Simulation summary

Q: What does DFT-LDA give for NbW2Mo3 (C2/m, #12) (+0.8% biaxial strain in the (001) plane)?
A: The lattice constant a is 10.02 Å, the lattice constant b is 3.162 Å, the lattice constant c is 6.258 Å, the density is 13.26 g/cm³, the mean distance to the nearest neighbour is 2.703 Å and the shortest distance from Mo to its first shell of neighbours is 2.679 Å.

Q: What does DFT (PBE) give for rocksalt titanium mononitride (+1% biaxial strain in the (110) plane)?
A: The density of states within about 0.2 eV of the Fermi level is 0.435 states/eV per atom, the mean Fermi velocity is 6.851 10⁵ m/s, the energy relative to the unstrained cell is 3.285 meV/atom and the mean in-plane stress, positive in tension is 5.559 GPa.

Task: estimate the DFT (PBEsol) result for PtO (P42/mmc).
Answer: lowest optical phonon at the zone centre (negative if imaginary) 133.5 cm⁻¹

Q: What does DFT (PBEsol) give for a 2D slab of ScSbSe2Te (remark: doubtful)?
A: The electron affinity is 4.1 eV.

Q: What does DFT (r2SCAN) give for zirconium germanate (Pmn2_1, #31) (+1.5% biaxial strain in the (100) plane)?
A: The longest distance from Zr to its first shell of neighbours is 2.174 Å and the strain normal to the (100) plane is -1.043 %.

Task: estimate the DFT-LDA result for YLuAl2O6 (P-3m1, #164) (+1.6% biaxial strain in the (0001) plane) (remark: doubtful).
Answer: mean electron effective mass 0.37 electron masses

Task: estimate the rSCAN result for YDS (Fd-3m, #227) (at 6 GPa).
Answer: volume 10 Å³ per atom
As measured, Y2Si2O7 (C2/m) at ambient pressure has a volume of 12.91 Å³/atom (100 K, diffraction).

Task: estimate the DFT (PBEsol) result for ordered CdS0.5Se0.5 (P3m1, #156) (+0.5% uniaxial strain along [11-20]).
Answer: mean electron effective mass 0.08 electron masses

Task: estimate the PET-OMat-S (machine-learned potential) result for LuRhCo (Imma, #74) (-3% biaxial strain in the (001) plane).
Answer: energy relative to the unstrained cell 17.17 meV/atom and mean in-plane stress, positive in tension -6.034 GPa

Q: What does DFT-LDA give for half-Heusler hafnium nickel tin?
A: The volume is 18 Å³ per atom.
In experiments on it, the volume is 18.76 Å³/atom (diffraction).

Q: What does rigid-ion Morse (force field) give for ordered Zr0.25Ti0.75O2 (C222, #21) (+1% uniaxial strain along [001])?
A: The energy relative to the unstrained cell is 0.846 meV/atom and the uniaxial stress, positive in tension is 2.201 GPa.

Q: What does hybrid DFT (HSE06) give for ZrSnS4 (P2/m, #10) (+1% uniaxial strain along [001])?
A: The calculated band gap is 0.4 eV.